First-principles data

We ran r²SCAN on Al5As4Sb [I-4m2] (remark: doubtful) and found that its hole conductivity effective mass (directional harmonic mean) is 0.276 m_0. When V_O^{×} (site 2 of 3) in Sn3GeO8 [Immm] (24-site supercell) is calculated with HSE06@PBE, the theoretical maximum gap around the Fermi energy is 1.574 eV and the theoretical energy of the lowest unoccupied state relative to the highest occupied state is 1.574 eV. We ran GGA-PBEsol on a (11-20)-oriented surface of In4GaSb5 (indium gallium antimonide) [R3m] (9.1-Å-thick slab) and found that its valence band maximum below the vacuum level is 4.59 eV. We ran PET-OMat-S (machine-learned potential) on Ga2Al3P2As3 [Cm] and found that its Hill-averaged shear modulus G_H is 42.00 GPa, its aggregate Young's modulus Y (VRH) is 104.8 GPa, its ν_VRH is 0.248, its Vickers hardness predicted by an empirical model is 6.343 GPa, its aggregate compressional wave velocity V_P is 5.781 km/s and its shear sound speed (polycrystalline) is 3.348 km/s. We ran LDA on CaMgF4 (calcium magnesium fluoride) [P4/mmm] (remark: doubtful: it includes the strain energy of another functional's geometry) and found that its excess enthalpy over a mechanical mixture of Fm-3m CaF2 and Fm-3m MgF2 is 44.80 meV atom⁻¹. When WC-type chromium monocarbide is calculated with PW91 (remark: doubtful: it includes the strain energy of another functional's geometry), the heat of formation is -0.06 eV/atom. We ran SevenNet-l3i5 (machine-learned potential) on Ga2Al2PN3 [Fmm2] and found that its V/N is 13.0 Å^3/atom. When Pb_In (next to 1 S and 3 Se) in a sheet of In2SSe2 (12.5% Pb doping) is calculated with GGA-PBE (remark: doubtful: the moment doesn't fit the electron count, so bands are partly filled on this k-mesh), the net spin magnetisation per cell is 0.556 μB and the largest single-site spin moment (m_max) is 0.066 μB. We ran r²SCAN on the (100) surface of RuPdGe2 [P21] (9.7 Å film) and found that its work function is 4.43 eV. We ran PET-OMat-S (machine-learned potential) on WPdSi [P-62m] and found that its Hill-averaged shear modulus G_H is 100.3 GPa, its aggregate Young's modulus Y (VRH) is 261.5 GPa, its elastic modulus C11 is 343.3 GPa, its elastic modulus C12 is 151.6 GPa, its elastic modulus C13 is 177.8 GPa and its elastic modulus C33 is 297.8 GPa. We ran GGA-PBEsol on V_Al^{×} in aluminium nitride (AlN) (48-site supercell) and found that its net spin magnetisation per cell is 3 μB and its largest single-site spin moment (m_max) is 0.432 μB. When the (110) B1 lanthanum monoselenide surface (17.0-Å-thick slab) is calculated with GGA-PBEsol, the theoretical energy gap is 0.00 eV. When bulk LaSe (NaCl type, Fm-3m) is measured, the band gap is 0 eV (a metal, no gap). When elemental iron (Fe) [Fm-3m] is calculated with GGA-PBEsol (remark: doubtful), the V/N is 9.9 Å^3/atom. In the lab, it shows a volume of 11.58 Å³/atom (diffraction). We ran GGA-PBE on Al_Si (site 2 of 3) in SnGe2Si3N8 [Pm] (site fraction 1/9) (remark: doubtful: the moment doesn't fit the electron count, so bands are partly filled on this k-mesh) and found that its net spin magnetisation per cell is 0.807 μB and its largest single-site spin moment (m_max) is 0.138 μB. We ran MACE-MPA-0 (machine-learned potential) on Ti2GeSiO8 [C2] and found that its Debye temperature Θ_D from the average sound velocity is 259.4 K. We ran GGA-PBEsol on Mg3Zn2O5 (magnesium zinc oxide) [C2/m] and found that its separation of the closest pair of atoms is 2.089 Å. When a (010)-oriented surface of In2AlP3 (indium aluminum phosphide) [Cc] (7.0-Å-thick slab) is calculated with r2SCAN+D3(BJ), the valence band maximum below the vacuum level is 5.59 eV. When the (100) surface of CoPtGeSi [Pmn21] (5.2 Å film) is calculated with MACE-MPA-0 (machine-learned potential), the surface energy is 1.54 J m-2. When Li3NbTe2S2 [Cmm2] is calculated with GGA-PBEsol, the K_0 is 11 GPa. We ran GGA-PBEsol on a (11-20)-oriented surface of PbSnO2 (lead tin oxide) [R3m] (7.6-Å-thick slab) and found that its valence band maximum below the vacuum level is 4.68 eV. When a sheet of Ge2SSe [P21/m] (3 layers) is calculated with LDA, the electron affinity χ is 3.86 eV. We ran GGA-PBEsol on the (10-10) surface of SiC [P63/mmc] (7.4 Å film) and found that its surface energy is 3.25 J m-2. When SiC (hexagonal, P63mc) is measured, the mean surface energy is 3 J/m². When BaSn3 intermetallic [P63/mmc] is calculated with LDA (VWN), the density of electronic states g(E) within roughly 0.4 eV on either side of the Fermi level is 0.458 states/eV per atom. When Li3Sb [Fm-3m] is calculated with HSE06@PBE, the theoretical minimum vertical band gap is 3.182 eV. Experiment gives Li3Sb (Fm-3m) a smallest direct gap of 3.1 eV (film, optical). We ran PET-OMat-S (machine-learned potential) on a (100)-oriented surface of YSc2InN4 (yttrium scandium indium nitride) [I-4m2] (6.9-Å-thick slab) and found that its surface energy is 0.91 J m-2. We ran PET-OMAD-S (machine-learned potential) on Li2AgCd intermetallic [F-43m] and found that its elastic modulus C44 is 29.19 GPa and its ν_VRH is 0.384. When a neutral Se-on-S antisite in NbPtSSe3 [P3m1] (24-atom cell, from the pure elements) is calculated with PBE+D3(BJ), the formation energy E_f is 0.38 eV. We ran PBE+D3(BJ) on an atomically thin sheet of Bi2SSeTe [R3m] (1-layer) and found that its theoretical energy gap is 0.99 eV. We ran LDA on Li_Ni (site 4 of 4) in MnFe2Ni9 intermetallic [P4/mmm] (11.1% Li doping) and found that its density of electronic states g(E) within roughly 0.4 eV on either side of the Fermi level is 0.903 states/eV per atom, its spin polarisation near the Fermi level is -29.42 %, its net spin magnetisation per cell is 13.17 μB and its largest single-site spin moment (m_max) is 3.034 μB. When PbSn3O8 (lead tin oxide) [Cmmm] is calculated with r2SCAN+rVV10, the V/N is 12.5 Å^3/atom. We ran PET-MAD-S 1.6 (machine-learned potential) on V_Se^{×} (site 4 of 7) in Nb2W2SSe7 [P3m1] (48-atom simulation cell, with respect to the elemental phases) (remark: doubtful: it includes the strain energy of another functional's geometry) and found that its formation energy E_f is 2.58 eV. We ran GGA-PBEsol on the (001) surface of α-Sn [Fd-3m] (4.9 Å film, hydrogen-capped) and found that its film thickness t between the outermost non-hydrogen atom centers is 3.162 Å and its minimum interatomic distance excluding H atoms is 2.800 Å.